optB86b-vdW predicts that GaAlB₂N₄ (R3m) has an average volume per atom of 8.5 Å³/atom.

GGA-PBEsol predicts that TaTiVCu (Ama2) has an average volume per atom of 14.6 Å³/atom.

PET-OMat-S (machine-learned potential) predicts that Mg2CoZn2Hg (C2/m) has an average volume per atom of 16.9 Å³/atom.

HSE06+D3(BJ) predicts that BiSbTe (C2/m) (pressurized to 1 GPa) has an average volume per atom of 30.9 Å³/atom.

TM predicts that YScTe (P4/nmm) has an average volume per atom of 24.5 Å³/atom.

GGA-PBEsol predicts that Ag₂LaPtGa (I4mm) has an average volume per atom of 20.1 Å³/atom.

r²SCAN+SOC gives PdTe (R3m) an average volume per atom of 22.8 Å³/atom. In experiments on PdTe (P63/mmc), the volume is 21.17 Å³/atom (diffraction).

WC gives VRuP (F-43m) an average volume per atom of 14.6 Å³/atom.

LDA gives Al₂GaSbAs₂ (P1) an average volume per atom of 24.1 Å³/atom.

r²SCAN+D3(BJ)-ATM gives Cs₄Cd₂Se₃S (Cm) an average volume per atom of 37.3 Å³/atom.

GGA-PBEsol gives Fe (Fm-3m) (remark: doubtful) an average volume per atom of 9.9 Å³/atom. In the lab, it shows a volume of 11.58 Å³/atom (diffraction).

MACE-MPA-0 (machine-learned potential) predicts that Ti₇NbC₄ (R3m) has an average volume per atom of 13.4 Å³/atom.

GGA-PBEsol predicts that Ni2AgIn3 (Cmmm) has an average volume per atom of 18.4 Å³/atom.

GGA-PBEsol gives HfTi₂InC (P4/mmm) an average volume per atom of 15.9 Å³/atom.

r²SCAN gives Ba₂RuRhSn₂ (P-4m2) an average volume per atom of 29.1 Å³/atom.

PET-MAD-S 1.6 (machine-learned potential) predicts that Ba4N2HCl (R-3m) has an average volume per atom of 25.9 Å³/atom.

LDA gives MgCN2 (R-3m) (at 4 GPa) an average volume per atom of 10.2 Å³/atom.

HSE predicts that Cu2HgSnSe2Te2 (Fmm2) (+0.5% uniaxial strain along [010]) has an average volume per atom of 27.7 Å³/atom.

LDA predicts that SnGe₃Si₆ (Imm2) ((100) in-plane biaxial strain of +3%) has an average volume per atom of 22.3 Å³/atom.

N12 predicts that TiHfTaGe₆ (P2) (pressurized to 4.5 GPa) has an average volume per atom of 15.4 Å³/atom.

GGA-PBEsol predicts that SnSe₂ (Fd-3m) has an average volume per atom of 26.4 Å³/atom. Measurements on SnSe2 (P-3m1) find a volume of 25.73 Å³/atom (diffraction).

LDA predicts that BaCaS₂ (R-3m) has an average volume per atom of 26.1 Å³/atom.

AM05 predicts that Cd₃STe₂ (Imm2) ((001) in-plane biaxial strain of -1%) has an average volume per atom of 30.5 Å³/atom.

vdW-DF2 gives Ba2SrSb2 (P-3m1) an average volume per atom of 46.1 Å³/atom.